Computed values

YGa2N3 (P3m1) (on the lattice of InGa2N3) was studied in PBE, where its calculated smallest direct gap equals 1.660 eV.
AlGaInP3 (P3m1) was studied in PET-OMat-S (machine-learned potential), where its lowest optical phonon at the zone centre (negative if imaginary) equals 40.84 cm⁻¹.
AlGa5N5P (P3m1) (+3% biaxial strain in the (0001) plane) was studied in PBE, where its volume equals 13.5 Å³ per atom.
BaCaMn2Bi4 (P4mm) (+2% biaxial strain in the (100) plane, other dimensions held) was studied in PBEsol (remark: not the ground state), where its mean distance to the nearest neighbour equals 3.083 Å, its shortest distance from Ca to its first shell of neighbours equals 3.403 Å and its longest distance from Ca to its first shell of neighbours equals 3.515 Å.
Within SevenNet-0 (machine-learned potential), ScTe2Y (R-3m) is found to have a shear modulus (Hill average) of 20.71 GPa, a Young's modulus (Hill average) of 55.56 GPa, an elastic constant C11 of 92.42 GPa, an elastic constant C12 of 34.78 GPa, an elastic constant C13 of 52.35 GPa and an elastic constant C33 of 63.81 GPa.
A 2D sheet of BiSbSe3 was studied in PBEsol, where its electron affinity equals 5.00 eV.
Within PBE, Hf3VS8 (P2/m) (-2% uniaxial strain along [010]) is found to have a calculated band gap of 0.00 eV.
A 2D sheet of Bi2CuS4 was studied in PBEsol, where its mean distance to the nearest neighbour equals 2.618 Å, its height between the outermost atoms equals 9.083 Å, its lattice constant a equals 3.850 Å and its mean distance from the Cu site to its 6 nearest neighbours equals 2.516 Å.
AgZr3 (Pm-3m) (-1% biaxial strain in the (001) plane) was studied in PBEsol, where its lowest optical phonon at the zone centre (negative if imaginary) equals 106.7 cm⁻¹.
When unstrained InBi (P4/nmm) is measured, the volume is 29.88 Å³/atom (diffraction). InBi (F-43m) (+2% biaxial strain in the (110) plane) was studied in PET-OMat-S (machine-learned potential), where its volume equals 41.4 Å³ per atom.
Within PBEsol, CdMnTe2 (Pmn21) (remark: not the ground state) is found to have a net moment of 1.25 μB per atom.
Au4AgPdSn2 (R3m) was studied in PET-OMat-S (machine-learned potential), where its lowest optical phonon at the zone centre (negative if imaginary) equals 20.03 cm⁻¹.
Within PBE+D3, zinc-blende InAs (F-43m) (+1.8% shear strain between [001] and [110]) is found to have an energy relative to the unstrained cell of 0.912 meV/atom and a shear stress of 0.580 GPa.
Within SCAN, ordered Sn0.5Si0.5C (P63mc) (-1% uniaxial strain along [0001]) (remark: doubtful: it includes the strain energy of another functional's geometry) is found to have an energy relative to the unstrained cell of -0.617 meV/atom.
Within MEAM (force field), rocksalt titanium(III) nitride (Fm-3m) (-1.2% uniaxial strain along [111]) is found to have a lowest optical phonon at the zone centre (negative if imaginary) of 473.1 cm⁻¹.
Within PET-OMAD-S (machine-learned potential), C2N2Ti3V (R3m) is found to have an energy of formation of -1.33 eV per atom.
Within SevenNet-0 (machine-learned potential), In3Ga2P3As2 (R3m) (at 1 GPa) is found to have a volume of 24.9 Å³ per atom.
Mg4O8SiTi (P3m1) was studied in PET-OMat-S (machine-learned potential) (remark: without LO-TO splitting), where its top optical phonon equals 894 cm⁻¹.
Within SevenNet-0 (machine-learned potential), ordered Al0.5In1.5O3 (R3) (remark: without LO-TO splitting) is found to have a top optical phonon of 597 cm⁻¹.
Within r2SCAN, Co8PdRu (P2/m) (-3% biaxial strain in the (010) plane) is found to have a net moment of 1.56 μB per atom.
1T-titanium(IV) telluride (P-3m1) (+2.4% uniaxial strain along [1-100]) was studied in MS2, where its density of states within about 0.2 eV of the Fermi level equals 0.412 states/eV per atom and its mean Fermi velocity equals 4.725 10⁵ m/s.
AgBr12LiSb2 (R-3m) (at 5 GPa) was studied in PBE+D3(BJ) (remark: doubtful), where its density of states within about 0.4 eV of the Fermi level equals 0.364 states/eV per atom.
Within PBEsol, HfMoSi (Pnma) (+3.38% shear strain between [100] and [010]) is found to have a density of states within about 0.4 eV of the Fermi level of 0.439 states/eV per atom, an energy relative to the unstrained cell of 8.335 meV/atom and a shear stress of 4.892 GPa.
In experiments on BN (P63mc), a = 2.55 Å (wurtzite, 300 K) and the density is 3.48 g/cm³ (wurtzite, 300 K). w-BN (P63mc) was studied in PBE, where its lattice constant a equals 2.554 Å, its lattice constant c equals 4.224 Å, its density equals 3.455 g/cm³ and its mean distance to the nearest neighbour equals 1.567 Å.